Simulation summary

Sr2CuF6 (P21) / DFT-PBEsol / maximum local magnetic moment 0.65 μ_B / saturation magnetic polarisation J_s 0.00 T / lowest energy among non-FM spin configurations, referenced to FM -20 meV per magnetic atom
Co2TeSe3 (P21) / DFT-r2SCAN / maximum local magnetic moment 1.27 μ_B / saturation magnetic polarisation J_s 0.21 T / absolute DOS spin polarization at E_F 98 % / lowest energy among non-FM spin configurations, referenced to FM 44 meV per magnetic atom
Ni2VSn (I4/mmm) / DFT-r2SCAN / maximum local magnetic moment 1.59 μ_B / saturation magnetic polarisation J_s 0.00 T / absolute DOS spin polarization at E_F 0.0 % / lowest energy among non-FM spin configurations, referenced to FM -52 meV per magnetic atom
Ba3Mn2Fe2O8 (P1) / DFT-r2SCAN / maximum local magnetic moment 3.63 μ_B / saturation magnetic polarisation J_s 0.00 T / lowest energy among non-FM spin configurations, referenced to FM -293.1 meV per magnetic atom
Mn6Fe3InGa2 (Imm2) / DFT-r2SCAN / maximum local magnetic moment 3.72 μ_B / saturation magnetic polarisation J_s 0.00 T / absolute DOS spin polarization at E_F 0.0 % / lowest energy among non-FM spin configurations, referenced to FM -35.7 meV per magnetic atom
TlCrCl3 (C2/c) / r²SCAN+U+rVV10 / maximum local magnetic moment 3.40 μ_B / saturation magnetic polarisation J_s 0.00 T / lowest energy among non-FM spin configurations, referenced to FM -38 meV per magnetic atom
KYb(CO3)2 (C2/c) / DFT-r2SCAN (remark: the magnetic order is undecided) / maximum local magnetic moment 0.91 μ_B / saturation magnetic polarisation J_s 0.09 T / lowest energy among non-FM spin configurations, referenced to FM 0.0 meV per magnetic atom
Tl4Cu3F12 (R-3) / DFT-r2SCAN (remark: the magnetic order is undecided) / maximum local magnetic moment 0.72 μ_B / saturation magnetic polarisation J_s 0.00 T / lowest energy among non-FM spin configurations, referenced to FM -8.5 meV per magnetic atom
KMnBiTe (Cmmm) / DFT-PBE / maximum local magnetic moment 3.64 μ_B / saturation magnetic polarisation J_s 0.00 T / absolute DOS spin polarization at E_F 0.0 % / lowest energy among non-FM spin configurations, referenced to FM -199 meV per magnetic atom
MgNiN (P4/mmm) / DFT-r2SCAN / maximum local magnetic moment 0.65 μ_B / saturation magnetic polarisation J_s 0.00 T / absolute DOS spin polarization at E_F 0.0 % / lowest energy among non-FM spin configurations, referenced to FM -6 meV per magnetic atom
Hg2FeWO6 (C2/m) / r²SCAN+U / maximum local magnetic moment 3.73 μ_B / saturation magnetic polarisation J_s 0.00 T / lowest energy among non-FM spin configurations, referenced to FM -6.9 meV per magnetic atom
LiGd2Al (Fm-3m) / DFT-r2SCAN / maximum local magnetic moment 7.37 μ_B / saturation magnetic polarisation J_s 0.00 T / absolute DOS spin polarization at E_F 0.0 % / lowest energy among non-FM spin configurations, referenced to FM -25 meV per magnetic atom
CeCl2F (C2/c) / DFT-r2SCAN / maximum local magnetic moment 0.94 μ_B
CuMnO3F (Imma) / DFT-r2SCAN / maximum local magnetic moment 2.37 μ_B / saturation magnetic polarisation J_s 0.00 T / absolute DOS spin polarization at E_F 0.0 % / lowest energy among non-FM spin configurations, referenced to FM -5 meV per magnetic atom
MnO2 (P2/m) / r²SCAN+U / maximum local magnetic moment 2.71 μ_B / saturation magnetic polarisation J_s 0.84 T / lowest energy among non-FM spin configurations, referenced to FM -10 meV per magnetic atom [lab value: MnO2 (rutile, P42/mnm): ordered moment = 2.34 μB (for Mn, neutron scattering)]
NiMnSiO5 (C2/c) / r²SCAN+U / maximum local magnetic moment 2.62 μ_B / saturation magnetic polarisation J_s 0.14 T / lowest energy among non-FM spin configurations, referenced to FM -10.5 meV per magnetic atom
MnFeScO4 (P-4m2) / DFT-r2SCAN / maximum local magnetic moment 3.89 μ_B / saturation magnetic polarisation J_s 0.00 T / lowest energy among non-FM spin configurations, referenced to FM -351 meV per magnetic atom
LiFePd2 (P4/mmm) / DFT-r2SCAN / maximum local magnetic moment 3.41 μ_B / saturation magnetic polarisation J_s 0.00 T / absolute DOS spin polarization at E_F 0.0 % / lowest energy among non-FM spin configurations, referenced to FM -60 meV per magnetic atom
KGe2V3O9 (Cmcm) / r²SCAN+U (remark: the magnetic order is undecided) / maximum local magnetic moment 1.48 μ_B / saturation magnetic polarisation J_s 0.00 T / lowest energy among non-FM spin configurations, referenced to FM 0.0 meV per magnetic atom
CrB3C (Pmn21) / DFT-r2SCAN / maximum local magnetic moment 0.35 μ_B / saturation magnetic polarisation J_s 0.00 T / absolute DOS spin polarization at E_F 0.0 % / lowest energy among non-FM spin configurations, referenced to FM -1 meV per magnetic atom
FeZrF6 (C2/m) / DFT-r2SCAN / maximum local magnetic moment 3.45 μ_B / saturation magnetic polarisation J_s 0.00 T / lowest energy among non-FM spin configurations, referenced to FM -2 meV per magnetic atom
CrVO2F4 (P1) / r²SCAN+rVV10 / maximum local magnetic moment 2.28 μ_B / saturation magnetic polarisation J_s 0.00 T / lowest energy among non-FM spin configurations, referenced to FM -3 meV per magnetic atom
LiMnCoNi (F-43m) / DFT-PBE / maximum local magnetic moment 2.41 μ_B / saturation magnetic polarisation J_s 0.86 T / absolute DOS spin polarization at E_F 73 % / lowest energy among non-FM spin configurations, referenced to FM 20 meV per magnetic atom
MnVSiO5 (Cc) / r²SCAN+U / maximum local magnetic moment 4.24 μ_B / saturation magnetic polarisation J_s 0.82 T / lowest energy among non-FM spin configurations, referenced to FM 2 meV per magnetic atom
Rb17Gd5O16 (P-1) / DFT-r2SCAN (remark: the magnetic order is undecided) / maximum local magnetic moment 6.79 μ_B / saturation magnetic polarisation J_s 0.00 T / lowest energy among non-FM spin configurations, referenced to FM -1 meV per magnetic atom
CrIrF6 (R-3) / r²SCAN+U / maximum local magnetic moment 2.43 μ_B / saturation magnetic polarisation J_s 0.37 T / lowest energy among non-FM spin configurations, referenced to FM 2 meV per magnetic atom
FeCoSi (Pnma) / DFT-r2SCAN / maximum local magnetic moment 2.66 μ_B / saturation magnetic polarisation J_s 1.03 T / absolute DOS spin polarization at E_F 9 % / lowest energy among non-FM spin configurations, referenced to FM 78 meV per magnetic atom
SmMoO4 (C2/c) / r²SCAN+U (remark: 4f moments left out) / maximum local magnetic moment 0.49 μ_B / saturation magnetic polarisation J_s 0.00 T / lowest energy among non-FM spin configurations, referenced to FM -14.3 meV per magnetic atom
CrTiO3 (Pnma) / r²SCAN+U / maximum local magnetic moment 2.40 μ_B / saturation magnetic polarisation J_s 0.00 T / lowest energy among non-FM spin configurations, referenced to FM -6 meV per magnetic atom
CrGeO4 (I41md) / r²SCAN+rVV10 / maximum local magnetic moment 1.77 μ_B / saturation magnetic polarisation J_s 0.42 T / absolute DOS spin polarization at E_F 100 % / lowest energy among non-FM spin configurations, referenced to FM 30 meV per magnetic atom
LaCo3PtBe4 (I4mm) / DFT-r2SCAN / maximum local magnetic moment 1.27 μ_B / saturation magnetic polarisation J_s 0.00 T / absolute DOS spin polarization at E_F 0.0 % / lowest energy among non-FM spin configurations, referenced to FM -5 meV per magnetic atom
perovskite-type LaRh3B / DFT-r2SCAN / maximum local magnetic moment 0.20 μ_B / saturation magnetic polarisation J_s 0.08 T / absolute DOS spin polarization at E_F 30 % / lowest energy among non-FM spin configurations, referenced to FM 3 meV per magnetic atom